Computed values

Q: What does r²SCAN+SOC give for Zr₃NbC₂N₂ in No. 65?
A: The volume is 12.1 Å³ per atom.

Task: estimate the LDA+U result for AgCuGa2O4 in P-6m2 (-3.6% biaxial strain in the (0001) plane).
Answer: volume 10.4 Å³ per atom

Q: What does rVV10 give for SnGeS₂Se₂ in No. 12?
A: The volume is 23.8 Å³ per atom.

Task: estimate the GAM result for Mg2ZnBN3 in P63/mmc.
Answer: volume 12.7 Å³ per atom

Task: estimate the MACE-MPA-0 (machine-learned potential) result for ZnZr in No. 221.
Answer: volume 18.6 Å³ per atom
When it is measured, the volume is 18.56 Å³/atom (diffraction).

Task: estimate the PBEsol result for ZrIn2Ga in I4/mmm.
Answer: volume 20.1 Å³ per atom

Task: estimate the r²SCAN50+SOC result for SnPbSr₂O in No. 123.
Answer: volume 25.6 Å³ per atom

Task: estimate the MS-B86bl result for BiInRb₂I₆ in No. 148.
Answer: volume 51.8 Å³ per atom

Task: estimate the r²SCAN+SOC result for In₃Se₂SF₃ in No. 155.
Answer: volume 18.5 Å³ per atom

Q: What does BLYP give for Li₂NaO₉ in No. 44?
A: The volume is 11.5 Å³ per atom.

Task: estimate the GFN1-xTB (tight binding) result for Ga₆ZnSiN₈ in No. 111.
Answer: volume 12.8 Å³ per atom

Q: What does HISS+SOC give for L12 SnPt₃?
A: The volume is 16.0 Å³ per atom.
In the lab, it shows a volume of 16.00 Å³/atom (diffraction).